First-principles data

strontium ruthenium nickel oxide (SrRuNiO6) in P312 | r²SCAN | theoretical energy gap: 0.00 eV
ordered Ge0.75Si0.25 in P-4m2 | LDA (remark: doubtful: the gap is so narrow that the bands may be crossed or inverted) | theoretical energy gap: 0.14 eV
Cd3BeS2Se2 in R3m, (10-10) plane strained biaxially by -0.5% | HSE06 | theoretical energy gap: 1.84 eV
ordered In0.75Al0.25Sb in Pm, at the lattice parameters of Ga3AlSb4 | LDA | theoretical energy gap: 0.49 eV
BiIn3S2Te4 in R3m | HSE06+D3(BJ) | theoretical energy gap: 0.25 eV
ordered Sc0.8Ga0.2N in I4/m | MS1 | theoretical energy gap: 1.07 eV
Ga5N3As2 in R3m, +2% biaxial strain in the (10-10) plane, other dimensions held | HSE06 | theoretical energy gap: 0.00 eV
magnesium rhodium nickel carbide (MgRh2NiC) in P4/mmm, (110) plane strained biaxially by -1.6% | HSE06 | theoretical energy gap: 0.00 eV
Ti3Co2Cu intermetallic in P4/mmm, (001) plane strained biaxially by +1.5% | r²SCAN | theoretical energy gap: 0.00 eV
lithium barium phosphide (LiBaP) in P-6m2 | WC | theoretical energy gap: 0.60 eV
Cd2Mg4TeSe5 in P1, under uniaxial strain of -1% in the [001] direction | HSE06 | theoretical energy gap: 2.67 eV
cesium strontium cadmium sulfide (Cs2SrCd2S4) in C2/m | r²SCAN | theoretical energy gap: 2.39 eV
ZnBa2O2I2 in C2/m, at the lattice parameters of Sr2ZnO2I2 | r²SCAN | theoretical energy gap: 4.23 eV
TaRuAgNi intermetallic in Pmmm | HISS | theoretical energy gap: 0.00 eV
ZrGe2O6 in P-31m | GW (G₀W₀@r²SCAN) | theoretical energy gap: 5.64 eV
HfSnGe2O8 in Cmmm | HSE06 | theoretical energy gap: 3.70 eV
lanthanum scandium sulfide (LaSc3S4) in Pm-3m, under biaxial strain of +1.5% in the (001) plane, other dimensions fixed | HSE12 | theoretical energy gap: 0.00 eV
MgRhCuIn intermetallic in Pmmm | HISS | theoretical energy gap: 0.00 eV
YNaO2 in C2/m | PBEsol (remark: doubtful: it relaxed to a cell whose proportions differ from the given one's by over 8%) | theoretical energy gap: 4.38 eV
strontium thorium lithium selenide (Sr2ThLi2Se5) in C2/m, at the lattice parameters of Sr2ThLi2S5 | DD-RSH-CAM | theoretical energy gap: 1.89 eV
lithium titanium nitride (Li2TiN2) in P-3m1 | GW (G₀W₀@PBE) | theoretical energy gap: 1.66 eV
rubidium potassium silver telluride (RbKAg2Te2) in P-3m1 | HSE06 | theoretical energy gap: 1.30 eV
TaRuNiZn in F-43m | HISS | theoretical energy gap: 0.00 eV
aluminum phosphide (AlP) in P42/mnm, (100) plane strained biaxially by +3% | GW (G₀W₀@PBE) | theoretical energy gap: 2.16 eV; vs experiment: unstrained AlP (F-43m): band gap = 2.5 eV (4 K, excitonic edge of the indirect gap)
Sc3TiIr4 intermetallic in P4/mmm | HSE06 | theoretical energy gap: 0.00 eV
Ti4Zn intermetallic in I4/mmm, (100) plane strained biaxially by +2.4% | LDA | theoretical energy gap: 0.00 eV
Pb6SSe5 in C2/m, (100) plane strained biaxially by +0.5% | r²SCAN | theoretical energy gap: 0.62 eV
manganese chromium selenide (MnCr2Se4) in P-1 | HSEsol (remark: doubtful) | theoretical energy gap: 1.37 eV
ordered SnSe0.5S0.5 in Pm | HSE06 | theoretical energy gap: 0.64 eV
K5NaO2Po in P4/mmm | HSE06 | theoretical energy gap: 1.65 eV
Au2CsCl2I in P21/m | evGW@r²SCAN | theoretical energy gap: 2.62 eV
Na2Ag2ThS4 in C2/m | HSEsol | theoretical energy gap: 2.48 eV